Simulation summary

BaNb₂O₆ (space group No. 60) by DFT-HSE06 => calculated band gap 5.12 eV [measured: BaNb2O6 (C2221): band gap 3.77 eV (powder, diffuse reflectance)]
Ca2CoO3Br (space group P4/nmm) by HSE06+D3(BJ) => electron effective mass 0.59 m_e
Zr₂Ta₃NbN₂ (space group No. 99), -0.8% biaxial strain in the (001) plane by DFT-r2SCAN => density of states within about 0.2 eV of the Fermi level 0.614 states/eV per atom, energy relative to the unstrained cell 1.974 meV/atom, mean in-plane stress, positive in tension -2.628 GPa
Si₃As₄ (space group No. 215) by WC => Poisson's ratio (Hill average) 0.239, longitudinal speed of sound in a polycrystal 5.387 km/s, transverse speed of sound in a polycrystal 3.154 km/s, elastic Debye temperature 373.4 K
AuHg₄ (space group No. 139), on the lattice of AuAg4 by DFT-r2SCAN => calculated band gap 0.00 eV
Ti₂RhNi₈ (space group No. 12), on the lattice of V2RhNi8 by DFT-HSE06 => calculated band gap 0.00 eV
CuCo5 (space group C2/m) by DFT-PBEsol => density 9.426 g/cm³, mean distance to the nearest neighbour 2.424 Å, lattice constant a 8.174 Å, lattice constant b 2.459 Å, lattice constant c 6.939 Å, β of the conventional cell 115.2 °
Ba₃SiN₃ (space group No. 148) by DFT-HSE06 (remark: doubtful: two programs disagree under PBEsol) => formation energy -0.78 eV/atom
Sn4Si3 (space group R3m), -1% biaxial strain in the (0001) plane by DFT-r2SCAN => strain normal to the (0001) plane 0.469 %
CuAgGa2Se4 (space group C2) by DFT-r2SCAN => lattice constant a 8.180 Å, lattice constant b 11.15 Å, lattice constant c 5.785 Å, density 5.578 g/cm³, mean distance to the nearest neighbour 2.451 Å
CsKGe₂H₆ (space group No. 6), on the lattice of RbKGe2H6 by DFT-r2SCAN => shear modulus (Hill average) 7.62 GPa, Young's modulus (Hill average) 19.93 GPa, Poisson's ratio (Hill average) 0.307, longitudinal speed of sound in a polycrystal 3.021 km/s, transverse speed of sound in a polycrystal 1.594 km/s
Ti₄Ta₄TeSe₃ (space group No. 107) by HSE06+D3(BJ) => formation energy -0.81 eV/atom
Pt4Cu5Al3 (space group P3m1) by AM05 (remark: doubtful: it includes the strain energy of another functional's geometry) => formation energy -0.46 eV/atom
VRuGa (space group No. 194) by DFT-PBEsol => bulk modulus 221 GPa
Ti₁₀Zn₈InGa (space group No. 139) by DFT-HSE06 => formation energy -0.18 eV/atom
Na2SnS2Te (space group Imm2) by MGGAC (remark: doubtful) => electron effective mass 0.36 m_e
CsScMnI₆ (space group No. 149) by DFT-PBEsol => lattice constant a 7.318 Å, lattice constant c 8.739 Å, density 4.074 g/cm³, mean distance to the nearest neighbour 2.959 Å, shortest distance from Mn to its first shell of neighbours 2.851 Å, longest distance from Mn to its first shell of neighbours 2.851 Å
LiHg₂InS₄ (space group No. 31) by DFT-PBEsol (remark: without LO-TO splitting) => highest zone-center phonon 367 cm-1
Li2MnCl4 (space group I-42m), +0.8% biaxial strain in the (001) plane by PBEsol+DMFT => largest lasting moment of a d shell in the paramagnet 4.840 μB, largest instantaneous moment of a d shell 4.856 μB
Ti2NbPt (space group Ama2) by DFT-HSE06 => volume 16.2 Å³/atom
Ta4VFe5 (space group P4/mmm) by MACE-MPA-0 (machine-learned potential) => volume 13.8 Å³/atom
GaSCl (space group No. 38), +1.5% biaxial strain in the (001) plane by HSE06+BSE => binding energy of the lowest direct exciton 0.926 eV, energy of the lowest bright exciton 3.507 eV, refractive index at 589 nm with excitons 2.146
wolframite-type FeWO₄, +1.5% biaxial strain in the (001) plane by DFT-r2SCAN => volume 11.2 Å³/atom [measured: unstrained FeWO4 (P2/c): volume 11.66 Å³/atom (diffraction)]
Ta₃WCo₈ (space group No. 160), spins ferromagnetic by DFT-r2SCAN => density of states within about 0.4 eV of the Fermi level 1.004 states/eV per atom, spin polarisation near the Fermi level -8.00 %, largest spin moment on one atom 1.592 μB
PdNiInSb (space group No. 99) by DFT-r2SCAN => density 9.223 g/cm³, mean distance to the nearest neighbour 2.598 Å, lattice constant a 3.679 Å, lattice constant c 5.342 Å, mean distance from the Sb site to its 6 nearest neighbours 2.720 Å
C40 WAl₂ by r2SCAN+SOC => calculated band gap 0.00 eV
ZrPdSi₃ (space group No. 10) by DFT-PBEsol => calculated band gap 0.00 eV
Cu₂InAlO₄ (space group No. 10) by GW (G0W0 from PBE) => calculated smallest direct gap 2.398 eV
InAl2As2Sb (space group Cm) by PET-OMAD-S (machine-learned potential) => bulk modulus 56 GPa
Ta₂Zn (space group No. 69), +2% uniaxial strain along [010], other dimensions held by DFT-r2SCAN => density of states within about 0.2 eV of the Fermi level 0.698 states/eV per atom, mean Fermi velocity 4.593 10⁵ m/s, energy relative to the unstrained cell 5.749 meV/atom, uniaxial stress, positive in tension 5.328 GPa
CsBe₂I₅ (space group No. 5) by DFT-HSE06 => calculated smallest direct gap 5.100 eV, hole mass (harmonic mean over directions) 1.002 m_e, shear modulus (Hill average) 5.15 GPa, Young's modulus (Hill average) 12.70 GPa, Poisson's ratio (Hill average) 0.234, longitudinal speed of sound in a polycrystal 1.909 km/s
In₂HfSiO₇ (space group No. 8), +1.6% uniaxial strain along [001] by DFT-r2SCAN => calculated smallest direct gap 3.362 eV